Within r2SCAN+rVV10, NaO2 (Pnnm) is found to have a volume per atom of 13 Å³ per atom. In the lab, it shows a volume of 13.53 Å³/atom (diffraction). Within r²SCAN, Ru2WIn (Fm-3m) is found to have a volume per atom of 16 Å³ per atom. Li2MnSiO4 (Pm) was studied in r2SCAN+U, where its volume per atom equals 11 Å³ per atom. As measured, Li2MnSiO4 (Pmn21) has a volume of 10.52 Å³/atom (295 K, diffraction). Within r2SCAN+rVV10, monoclinic Tl2RbSbF6 (Cm) is found to have a volume per atom of 20 Å³ per atom. Within GGA-PBE, Sr3Fe2O5Br2 (I4/mmm) is found to have a volume per atom of 18 Å³ per atom. Measurements on Sr3Fe2O5Br2 (I4/mmm) find a volume of 16.56 Å³/atom (diffraction). Within r²SCAN, CsSn (I-4) is found to have a volume per atom of 53 Å³ per atom. In the lab, CsSn (I41/acd) shows a volume of 45.51 Å³/atom (295 K, diffraction). Within HSE, triclinic zinc disulfate (P1) is found to have a volume per atom of 14 Å³ per atom. Within r²SCAN, ScAl3CO4 (R3m) is found to have a volume per atom of 11 Å³ per atom. orthorhombic TaTiO4 (Cmmm) was studied in r²SCAN, where its volume per atom equals 11 Å³ per atom. tetragonal PtOs2Ta2Sc2 (I4/mmm) was studied in r²SCAN, where its volume per atom equals 17 Å³ per atom. cubic BiCaLi (F-43m) was studied in r²SCAN, where its volume per atom equals 31 Å³ per atom. Within r2SCAN+rVV10, NaTlZr2Se5 (P21/m) (no spin) is found to have a volume per atom of 27 Å³ per atom.